layered hexagonal phase of AlN with an indium cation fraction of 8.33%, constrained to stay flat, relaxed lattice parameters and positions (zero stress), one Al44In4N48 SQS, no configurational averaging / r2SCAN+rVV10 (remark: not checked against measurements) / lattice constant a: 3.323 Å / lattice constant c: 4.232 Å
NaCl-type Al0.75Sc0.25N with O substituting 12.5% of the anions, charge-balanced by vacancies on 4.17% of the cation sites, relaxed lattice parameters and positions (zero stress), one Al34Sc12N42O6 SQS, no configurational averaging / r2SCAN+rVV10 (remark: not checked against measurements) / lattice constant a: 4.165 Å
zincblende Al0.67Sc0.33N with 4.17% of the cations replaced by Be and 4.17% of the anions by O, relaxed lattice parameters and positions (zero stress), one Al30Sc16Be2N46O2 SQS, no configurational averaging / r2SCAN+rVV10 (remark: not checked against measurements) / lattice constant a: 4.519 Å
ZrIrSn (space group P-62c, No. 190) / r²SCAN / lattice constant a: 7.343 Å / lattice constant c: 7.408 Å; vs expt.: a = 7.321, c = 7.322 Å (single crystal, single-crystal X-ray diffraction)